trigonal Al$_{3}$In$_{3}$SbP$_{2}$As$_{3}$ [P31m, No. 157]; PET-OMat-S+D3(BJ) (machine-learned potential); polycrystalline longitudinal sound velocity: 4.792 km/s; transverse sound velocity v$_{t}$ of the polycrystalline aggregate: 2.598 km/s; θ$_{D}$^el: 293.4 K
monoclinic Pt$_{3}$IrSi$_{4}$ [Pm, No. 6], Si-site Sb (site 4 of 4), 1 of 16 replaced; DFT-PBE; average DOS within approximately ±0.4 eV of the Fermi level: 0.250 states/eV per atom
rhombohedral ordered Ga$_{0.5}$Al$_{1.5}$O$_{3}$ [R$\bar{3}$, No. 148], (11$\bar{2}$0) facet, 4.8-Å-thick slab; PET-MAD-S 1.6 (machine-learned potential); surface formation energy: 1.42 J/m2
Sn$_{3}$S$_{3}$TeSe$_{2}$, nanosheet; DFT-PBE (remark: doubtful); E$_{vac}$ − E$_{VBM}$: 6.09 eV
trigonal MoSSe [P$\bar{3}$m1, No. 164]; PET-OMAD-S+D3(BJ) (machine-learned potential); volume per atom: 17.5 Å^3/atom
In2CS [R3m]; DFT-PBEsol; volume per atom: 20.6 Å^3/atom
hexagonal TaN [P6$_{3}$/mmc, No. 194]; DFT-PBEsol; cell length a: 2.945 Å; lattice constant c: 5.573 Å; theoretical density: 15.47 g cm⁻³; average nearest-neighbour interatomic distance: 2.198 Å; minimum interatomic distance: 2.198 Å; vs measured: a = 3.048, c = 4.918 Å (diffraction); TaN (ε, hexagonal, P-62m): density = 13800 kg/m³
monoclinic ordered Hf$_{0.125}$Zr$_{0.875}$C [C2/m, No. 12]; r2SCAN+rVV10; average DOS within approximately ±0.4 eV of the Fermi level: 0.138 states/eV per atom
monoclinic Cu$_{3}$Ni$_{2}$ [C2/m, No. 12], (100) facet, 10.8-Å-thick slab; DFT-PBEsol; average DOS within approximately ±0.2 eV of the Fermi level: 1.115 states/eV per atom
orthorhombic PbGeSSe [Pmn2$_{1}$, No. 31]; PET-OMAD-S (machine-learned potential); volume per atom: 24.1 Å^3/atom
trigonal SnTaSe$_{4}$ [P$\bar{3}$m1, No. 164], neutral vacancy on the Sn sublattice, 24-atom supercell; PBE+D3(BJ); average DOS within approximately ±0.4 eV of the Fermi level: 0.628 states/eV per atom
monoclinic BiSb$_{3}$Se$_{4}$Te$_{2}$ [Pm, No. 6], nanosheet, 1-layer slab; SCAN; harmonic average of the effective mass of holes over crystal directions: 0.703 m_0
monoclinic Bi$_{3}$Tl$_{2}$Pt$_{4}$I$_{3}$ [Cm, No. 8], nanosheet, 1-layer slab; PBE+D3(BJ) (remark: doubtful); E$_{vac}$ − E$_{VBM}$: 4.84 eV
wurtzite AlSb [P6$_{3}$mc, No. 186], (11$\bar{2}$0) facet, 10.9-Å-thick slab; DFT-PBEsol; electron affinity (EA): 3.94 eV; vs measured: AlSb (zincblende, F-43m): electron affinity = 3.64 eV (300 K)
rhombohedral YKF$_{2}$I$_{2}$ [R3m, No. 160], I-site Te (6-fold site), 1 of 8 replaced; PBE+D3(BJ); cell length a: 4.119 Å; lattice constant c: 33.24 Å; average distance from the dopant site to its 6 nearest neighbors: 3.207 Å; ΔV$_{atom}$/V$_{atom}$: -0.078 %
InVSe4 [Pmn21], sheet, 1 layer; PBE+D3(BJ); ΔH$_{f}$: -0.29 eV atom⁻¹
monoclinic Ge$_{3}$Sn$_{2}$SiN$_{8}$ [Pm, No. 6]; mBJ; theoretical bandgap: 2.57 eV
monoclinic PdRbCsBr$_{3}$Cl$_{3}$ [C2, No. 5]; PET-OMAD-S+D3(BJ) (machine-learned potential); volume per atom: 27.3 Å^3/atom
trigonal Al$_{6}$CuPt$_{2}$ [P$\bar{3}$m1, No. 164]; DFT (r2SCAN); ΔH$_{f}$: -0.72 eV atom⁻¹
InPbTe2 [P4/mmm]; DFT (LDA); theoretical bandgap: 0.00 eV
bütschliite CaK$_{2}$C$_{2}$O$_{6}$, K-site Sr, 1 of 8 replaced; DFT-PBEsol; theoretical largest spacing between adjacent energy levels near the Fermi level: 4.041 eV; theoretical energy gap between occupied and unoccupied states: 0.000 eV
orthorhombic InSc$_{5}$N$_{6}$ [Cmmm, No. 65]; PET-MAD-S 1.6 (machine-learned potential) (remark: without LO-TO splitting); maximum zone-center phonon frequency (no LO-TO splitting): 579 cm-1
argutite (GeO$_{2}$), Ge-site Ag, 12.5% Ag doping; PBE+D3(BJ) (remark: doubtful); cell spin magnetic moment: 0.499 μ_B; maximum site-projected spin moment: 0.170 μ_B
LiGaS2 [C2]; PBE+D3(BJ); ⟨ε$_{∞}$⟩: 5.879
orthorhombic PtIr [Pmmn, No. 59], (010) facet, 7.7-Å-thick slab; DFT-PBE (remark: doubtful: it includes the strain energy of another functional's geometry); surface formation energy: 2.30 J/m2
MnMoN2 [P63/mmc], (11-20) surface, 4.2 Å film; DFT-PBE (remark: doubtful: it includes the strain energy of another functional's geometry); surface formation energy: 2.58 J/m2
Na2ZnS2 [Ibam]; B3LYP; theoretical bandgap: 3.96 eV
cubic Ni [Fm$\bar{3}$m, No. 225], (001) facet, 6.9-Å-thick slab; DFT-PBE; average DOS within approximately ±0.2 eV of the Fermi level: 1.763 states/eV per atom; spin polarization near the Fermi level: -82.68 %; maximum site-projected spin moment: 0.760 μ_B
rock-salt NaCl, (110) facet, 4.0-Å-thick slab; HSE06@PBE; electron affinity (EA): 1.82 eV; vs measured: NaCl (Fm-3m): electron affinity = 0.5 eV (single crystal, from Ag vacuum threshold minus Ag contact barrier, internal photoemission threshold)
Zn4Si3GeN8 [P1]; DFT (LDA) (remark: doubtful: it includes the strain energy of another functional's geometry); excess enthalpy over a mechanical mixture of P21/c ZnGeN$_{2}$ and P21/c ZnSiN$_{2}$: 3.639 meV/atom
tetragonal rutile VO$_{2}$, (100) facet, 9.1-Å-thick slab; DFT-PBEsol; average nearest-neighbour interatomic distance: 1.825 Å; film thickness measured between the outermost atomic centers: 8.752 Å; minimum interatomic distance: 1.743 Å
trigonal VNbN$_{2}$ [P3m1, No. 156], (11$\bar{2}$0) facet, 4.6-Å-thick slab; DFT-PBEsol; work function φ: 3.66 eV